Simulation summary

Task: estimate the DFT (r2SCAN) result for rhombohedral MgCd3Pd6Si2 (R3m, No. 160) (remark: doubtful: the cell and its end members may not have kept one structure).
Answer: energy of mixing from Mg2Pd3Si and Cd2Pd3Si in the R-3m structure -3.668 meV/atom

Q: What does MACE-MPA-0 (machine-learned potential) give for cubic CaZnAg4 (F-43m, No. 216)?
A: The bulk modulus is 59 GPa.

Task: estimate the hybrid DFT (HSE06) result for tetragonal Sc2RhZn (P4/mmm, No. 123) (remark: without LO-TO splitting).
Answer: highest zone-center phonon 273 cm-1

Task: estimate the DFT (LDA) result for monoclinic Hf2SnPtSe8 (P2/m, No. 10) (+2.4% uniaxial deformation along [100], cell otherwise fixed).
Answer: density of states within about 0.4 eV of the Fermi level 0.274 states/eV per atom

Q: What does DFT (r2SCAN) give for Pd2Cd5Au (Cmmm)?
A: The density is 11.11 g/cm³, the mean distance to the nearest neighbour is 2.910 Å, the lattice constant a is 6.013 Å, the lattice constant b is 7.933 Å, the lattice constant c is 6.090 Å and the mean distance from Au to its 12 nearest neighbours is 2.943 Å.

Task: estimate the DFT (r2SCAN) result for cubic Tl3SO4F (P-43m, No. 215).
Answer: calculated band gap 2.73 eV

Task: estimate the PET-MAD-S 1.6 (machine-learned potential) result for cubic MgZrIrIn (F-43m, No. 216) (remark: without LO-TO splitting).
Answer: highest zone-center phonon 283 cm-1

In experiments on FeS (P4/nmm), the volume is 16.98 Å³/atom (diffraction).
Q: What does DFT (LDA) give for FeS (P4/nmm)?
A: The volume is 15.1 Å³/atom.